Simulation summary

BiMg2InO6 (space group R3); r2SCAN; mean static permittivity 11.7; mean polar phonon 68 meV; mean phonon 44 meV
rutile GeO2 (space group P42/mnm); r2SCAN; mean static permittivity 12.4; mean polar phonon 87 meV; mean phonon 57 meV; vs experiment: static permittivity = 14.5 (single crystal, in the basal plane, infrared reflectance)
β-GaAlO3; r2SCAN; mean static permittivity 9.5; mean polar phonon 85 meV; mean phonon 56 meV
CuAl5Se8 (space group C2); r2SCAN; mean static permittivity 8.4; mean polar phonon 40 meV; mean phonon 25 meV
PtGeSe (space group Pca21); r2SCAN; mean static permittivity 24.4; mean polar phonon 26 meV; mean phonon 22 meV
beta-Ga2Se3 (space group Cc); r2SCAN; mean static permittivity 10.5; mean polar phonon 26 meV; mean phonon 20 meV
InAlSb2 (space group I-42d); r2SCAN; mean static permittivity 13.7; mean polar phonon 26 meV; mean phonon 20 meV
PbFCl-type YSF; r2SCAN; mean static permittivity 15.3; mean polar phonon 47 meV; mean phonon 29 meV
rock-salt BaO; r2SCAN; mean static permittivity 52.1; mean polar phonon 50 meV; mean phonon 20 meV; vs experiment: static permittivity = 32.8
Zr3GeO8 (space group I-42m); r2SCAN; mean static permittivity 22.8; mean polar phonon 73 meV; mean phonon 49 meV
MgHg2CdS4 (space group I-42m); r2SCAN; mean static permittivity 13.5; mean polar phonon 24 meV; mean phonon 22 meV
c-BP; r2SCAN; mean static permittivity 8.8; mean polar phonon 102 meV; mean phonon 68 meV; vs experiment: static permittivity = 11 (zincblende, 300 K)
B4C (space group Cm); r2SCAN; mean static permittivity 7.8; mean polar phonon 90 meV; mean phonon 93 meV; vs experiment: B4C (rhombohedral, R-3m): static permittivity = 10
cubic GaP; r2SCAN; mean static permittivity 11.4; mean polar phonon 49 meV; mean phonon 31 meV; vs experiment: static permittivity = 11.1 (cubic)
AgZn2AlS4 (space group I-42m); r2SCAN; mean static permittivity 8.3; mean polar phonon 42 meV; mean phonon 28 meV
wurtzite GaAs; r2SCAN; mean static permittivity 12.9; mean polar phonon 36 meV; mean phonon 22 meV; vs experiment: GaAs (cubic, F-43m): static permittivity = 13.1